Simulation summary

Calculations on Bi2CoZr4 (space group I4/mcm, #140) with r²SCAN yield a ΔE for the lowest-energy site swap of two unlike atoms of 2.20 eV.
Calculations on IrO4Sr2 (space group I4/mmm, #139) with r²SCAN yield a compression modulus of 149 GPa. Measurements on IrO4Sr2 (I41/acd) find a bulk modulus of 162 GPa (20 K, synchrotron powder XRD in a diamond anvil cell with helium).
Calculations on Y2NiS (space group Cmcm) with r²SCAN yield a net magnetization of 0.00 μ_B/atom.
With r2SCAN+U, we obtain for FeMg7O16Si4 (space group P-1, #2) a computed E_gap of 3.37 eV.
Calculations on Ga5PdTh(1 1 2) surface (space group P4/mmm, #123) with RPBE yield a DFT-RPBE adsorption energy E_ads of H of 0.05 eV.
Calculations on In36IrSe17Te18 (space group P3m1, #156) with r2SCAN+rVV10 yield a mean atomic volume of 31.5 Å3/atom.
With r²SCAN, we obtain for N3ReSr2 (space group Cmce, #64) (non-spin-polarized) a density ρ of 6.53 g/cm3, a cohesive energy of 5.06 eV per atom and an electronic DOS g(EF) of 0.376 per eV per atom.
Calculations on the H interstitial (H_i) in Cu5GdIn (space group Pnma, #62) with r²SCAN yield a binding energy for single-H insertion of -0.01 eV, a volume change on inserting one H atom of 2.6 Å³ and a change in total magnetic moment of the cell on adding one H atom of -0.18 Bohr magnetons.